DFT-LDA gives the lithium strontium phosphide LiSrP (P-6m2, hexagonal) ((11-20) biaxial strain, ε = +2.4%) a V/N of 21.9 Å³/atom.
HSE06 hybrid DFT predicts that Hf6NbCr2In3 (Cmmm) has a V/N of 19.8 Å³/atom.
HSE06 hybrid DFT predicts that intermetallic Mn2Fe4Al3Sn3 (Imm2, orthorhombic) has a V/N of 18.1 Å³/atom.
PET-OMat-S (machine-learned potential) gives CdAs2O6 (P-31m, trigonal) a V/N of 11.6 Å³/atom. In experiments on it, the volume is 10.91 Å³/atom (293 K, diffraction).
DFT (PBEsol) gives PbGeSe2 (P4/nmm, tetragonal) a V/N of 25.1 Å³/atom.
HSE06 hybrid DFT predicts that intermetallic NbRh2Hg (I4/mmm, tetragonal) ((001) biaxial strain, ε = +2%) has a V/N of 16.0 Å³/atom.
MACE-MPA-0 (machine-learned potential) gives TaTi2SiC4 (P3m1) (-2.4% uniaxial strain along [0001]) a V/N of 12.6 Å³/atom.
DFT (PBEsol) predicts that Ba2OsBiO6 (R-3) (remark: not the ground state) has a V/N of 15.1 Å³/atom.